DFT results

1. In2AlSe4 in I-4, +1.5% biaxial strain in the (001) plane: MGGAC theoretical band gap Eg 0.00 eV
2. Ti3Se4 in C2/m, +1.2% shear strain between [010] and [001]: DFT-PBEsol (remark: doubtful) magnetic moment 0.03 μB/atom
3. ScSbTe3 in Cmc21: HSE06+D3(BJ) theoretical band gap Eg 1.07 eV
4. HfGeO4 in C2/m, on the lattice of TiGeO4: DFT-HSE06 onset of the high-absorption region (α ≥ 10/μm) 6.525 eV, reflectivity at 589 nm 9.714 %, real refractive index (589 nm) 1.906, extinction coefficient at 589 nm 0.000, real refractive index (193 nm) 2.371, extinction coefficient at 193 nm 0.104
5. Zr2CoNi3Ge3 in Amm2: r2SCAN+SOC mean density of states in a window of roughly ±0.2 eV centred on EF 0.622 states/eV per atom
6. TaIrCo4 in F-43m: optB88-vdW magnetic moment 0.87 μB/atom
7. Cr3Mo3Ge2 in R32: DFT (LDA) (remark: doubtful: it includes the strain energy of another functional's geometry) formation energy from the elements -0.15 eV/atom
8. ZrO2 in P42/nmc: WC (remark: doubtful) harmonic average of the effective mass of holes over crystal directions 1.566 m_0
9. RuInO4 in P21/c: mBEEF mean density of states in a window of roughly ±0.4 eV centred on EF 0.231 states/eV per atom, electron spin polarization in an energy window around EF 44.31 %, highest spin moment of any atom 1.916 Bohr magnetons
10. La3RhZn3Sn2 in P-62m: DFT-r2SCAN mean density of states in a window of roughly ±0.2 eV centred on EF 0.365 states/eV per atom
11. MgCu2GeSe4 in I-4: PET-OMAD-S (machine-learned potential) volume per atom 22.3 Å³ per atom
12. La2Fe3ZnSb4 in P-4m2: SOGGA magnetic moment 0.23 μB/atom
13. RbKSrCr2O8 in R3m, +4.5% biaxial strain in the (0001) plane: DFT-PBEsol theoretical direct band gap 2.945 eV
14. C3H5ClN2O in P21/c: DFT (LDA) (remark: doubtful: it includes the strain energy of another functional's geometry) formation energy from the elements -0.39 eV/atom
15. C42H24N16O2 in P-1: r2SCAN+rVV10 (remark: doubtful: the cell isn't fully relaxed) volume per atom 10.3 Å³ per atom [measured: volume = 10.69 Å³/atom (200 K, diffraction)]
16. Ba2Cu2AsSbF2 in P4mm, +2.4% biaxial strain in the (001) plane: v2-sregTM mean density of states in a window of roughly ±0.2 eV centred on EF 0.357 states/eV per atom
17. GdH3 in P63/mmc, -2% biaxial strain in the (0001) plane: DFT-PBEsol mean density of states in a window of roughly ±0.2 eV centred on EF 0.040 states/eV per atom, electron spin polarization in an energy window around EF 29.82 %, highest spin moment of any atom 6.796 Bohr magnetons, E_strain 7.013 meV per atom, mean biaxial stress (tension positive) -5.655 GPa
18. Ni5Ag2Sn in I4/mmm: DFT-PBEsol formation energy from the elements 0.02 eV/atom
19. BaPbSc4O8 in F-43m: DFT-r2SCAN formation energy from the elements -3.29 eV/atom
20. Zn2SbTi3O8 in R-3m, +2% biaxial strain in the (10-10) plane: DFT-HSE06 theoretical band gap Eg 0.00 eV
21. Cd5Mg2Te7 in R3m, -2.4% uniaxial strain along [0001], other dimensions held: DFT (LDA) theoretical band gap Eg 0.92 eV
22. Rh4Co4Hg4Al3Ga in P-43m: DFT-PBEsol volume per atom 14.2 Å³ per atom
23. C4Cl4S3 in P-1, +1.5% biaxial strain in the (001) plane: r2SCAN+rVV10 E_strain 0.687 meV per atom, mean biaxial stress (tension positive) 0.344 GPa
24. GeTiSe3 in R-3, at 1.5 GPa: r2SCAN+D3(BJ) lattice parameter along the a axis 6.320 angstrom, length of lattice vector c 18.91 angstrom, density 5.442 g/cm^3, average nearest-neighbor distance 2.414 angstrom, shortest bond length from Ti to its first coordination sphere 2.607 angstrom, d_max from Ti to its first coordination shell 2.612 angstrom